DFT results

| crystal | space group | experiment | functional | remark | result |
|---|---|---|---|---|---|
| MnAlO3 | P-1 | - | r²SCAN+U | - | max. phonon frequency 795 cm^-1; highest Γ-point LO phonon wavenumber 786 cm^-1; mean phonon frequency 433 cm^-1; Debye temperature from the mean lattice vibrational frequency 831 K; maximum phonon gap 0 cm^-1; vibrational zero-point energy 80.6 meV atom⁻¹ |
| Ca3Cu2O6Sr | Cm | - | r²SCAN | - | max. phonon frequency 664 cm^-1; highest Γ-point LO phonon wavenumber 664 cm^-1; mean phonon frequency 291 cm^-1; Debye temperature from the mean lattice vibrational frequency 558 K; maximum phonon gap 0 cm^-1; vibrational zero-point energy 54.1 meV atom⁻¹ |
| S2SeSr3 | P-3m1 | - | r²SCAN+rVV10 | - | max. phonon frequency 280 cm^-1; highest Γ-point LO phonon wavenumber 280 cm^-1; mean phonon frequency 148 cm^-1; Debye temperature from the mean lattice vibrational frequency 285 K; maximum phonon gap 0 cm^-1; vibrational zero-point energy 27.6 meV atom⁻¹ |
| Ca3O6Se | R-3 | - | r²SCAN | - | max. phonon frequency 708 cm^-1; mean phonon frequency 368 cm^-1; Debye temperature from the mean lattice vibrational frequency 706 K; maximum phonon gap 50 cm^-1; vibrational zero-point energy 68.4 meV atom⁻¹; specific isochoric heat capacity c_v at T = 298 K 0.641 J/g·K |
| AlAsSeZn | R3m | - | r²SCAN | - | max. phonon frequency 393 cm^-1; highest Γ-point LO phonon wavenumber 393 cm^-1; mean phonon frequency 197 cm^-1; Debye temperature from the mean lattice vibrational frequency 378 K; maximum phonon gap 71 cm^-1; vibrational zero-point energy 36.6 meV atom⁻¹ |
| CuZn2AlTe4 | I-42m | - | r²SCAN+rVV10 | - | max. phonon frequency 321 cm^-1; highest Γ-point LO phonon wavenumber 321 cm^-1; mean phonon frequency 145 cm^-1; Debye temperature from the mean lattice vibrational frequency 278 K; maximum phonon gap 97 cm^-1; vibrational zero-point energy 26.9 meV atom⁻¹ |
| C2Ca-III | - | - | r²SCAN | - | max. phonon frequency 1933 cm^-1; mean phonon frequency 420 cm^-1; Debye temperature from the mean lattice vibrational frequency 806 K; maximum phonon gap 1505 cm^-1; vibrational zero-point energy 78.1 meV atom⁻¹; specific isochoric heat capacity c_v at T = 298 K 0.928 J/g·K |
| Se8Sn3Te | R-3m | - | r²SCAN+rVV10 | may be too low, without LO-TO splitting | max. phonon frequency 255 cm^-1 |
| chalcopyrite AsGa2P | - | - | r²SCAN | - | max. phonon frequency 383 cm^-1; highest Γ-point LO phonon wavenumber 383 cm^-1; mean phonon frequency 216 cm^-1; Debye temperature from the mean lattice vibrational frequency 414 K; maximum phonon gap 68 cm^-1; vibrational zero-point energy 40.2 meV atom⁻¹ |
| BiMgMnO6 | P-1 | - | r²SCAN | may be too low, without LO-TO splitting | max. phonon frequency 663 cm^-1 |
| monoclinic Cl6K2Te | - | - | r²SCAN+rVV10 | - | max. phonon frequency 299 cm^-1; highest Γ-point LO phonon wavenumber 299 cm^-1; mean phonon frequency 131 cm^-1; Debye temperature from the mean lattice vibrational frequency 252 K; maximum phonon gap 57 cm^-1; vibrational zero-point energy 24.5 meV atom⁻¹ |
| Ni2O4Si olivine | - | Debye temperature = 615 K (single crystal, from elastic constants, mean sound speed from measured single-crystal elastic constants) | r²SCAN+U | - | max. phonon frequency 1038 cm^-1; highest Γ-point LO phonon wavenumber 1037 cm^-1; mean phonon frequency 436 cm^-1; Debye temperature from the mean lattice vibrational frequency 836 K; maximum phonon gap 209 cm^-1; vibrational zero-point energy 81.1 meV atom⁻¹ |
| NTi2Zn MAX phase | - | - | r²SCAN | - | max. phonon frequency 624 cm^-1; mean phonon frequency 306 cm^-1; Debye temperature from the mean lattice vibrational frequency 587 K; maximum phonon gap 162 cm^-1; vibrational zero-point energy 56.9 meV atom⁻¹; specific isochoric heat capacity c_v at T = 298 K 0.463 J/g·K |
| ISSm | R-3m | - | r²SCAN+rVV10 | - | max. phonon frequency 311 cm^-1; highest Γ-point LO phonon wavenumber 311 cm^-1; mean phonon frequency 143 cm^-1; Debye temperature from the mean lattice vibrational frequency 275 K; maximum phonon gap 61 cm^-1; vibrational zero-point energy 26.6 meV atom⁻¹ |
| Ca5CoO6 | C2/m | - | r²SCAN+U | - | max. phonon frequency 561 cm^-1; highest Γ-point LO phonon wavenumber 561 cm^-1; mean phonon frequency 291 cm^-1; Debye temperature from the mean lattice vibrational frequency 559 K; maximum phonon gap 0 cm^-1; vibrational zero-point energy 54.2 meV atom⁻¹ |
| Au3La3Sb4 | I-43d | - | r²SCAN+rVV10 | - | max. phonon frequency 156 cm^-1; mean phonon frequency 102 cm^-1; Debye temperature from the mean lattice vibrational frequency 195 K; maximum phonon gap 10 cm^-1; vibrational zero-point energy 18.9 meV atom⁻¹; specific isochoric heat capacity c_v at T = 298 K 0.163 J/g·K |